Q: What does r²SCAN give for the Lu-Ni-Ga compound LuNiGa [P-62m]?
A: The volume is 16.7 Å³/atom.

Q: What does PBE give for Ac2BaSi2O8 [R-3m]?
A: The volume is 14.3 Å³/atom.

Q: What does r²SCAN give for the La-Mn-Co compound LaMnCo4 [Cmmm]?
A: The volume is 15.5 Å³/atom.

Q: What does optB86b-vdW give for Nb2Se3S [P3m1]?
A: The volume is 21.5 Å³/atom.

Task: estimate the r²SCAN result for the Hf-Mn-Fe-Pt compound Hf2MnFe4Pt [Fd-3m].
Answer: volume 14.8 Å³/atom

Q: What does PBE give for cesium palladium phosphide (Cs2PdP2) [Cmcm]?
A: The volume is 33.1 Å³/atom.

Measurements on Sr2FeMoO6 (I4/mmm) find a volume of 12.28 Å³/atom (diffraction).
Q: What does r2SCAN+U give for Sr2FeMoO6 [P21/c]?
A: The volume is 12.5 Å³/atom.

Experiment gives U3Si (Pm-3m) a volume of 20.52 Å³/atom (diffraction).
Q: What does PBE give for triuranium silicide (U3Si) [Pm-3m]?
A: The volume is 19.3 Å³/atom.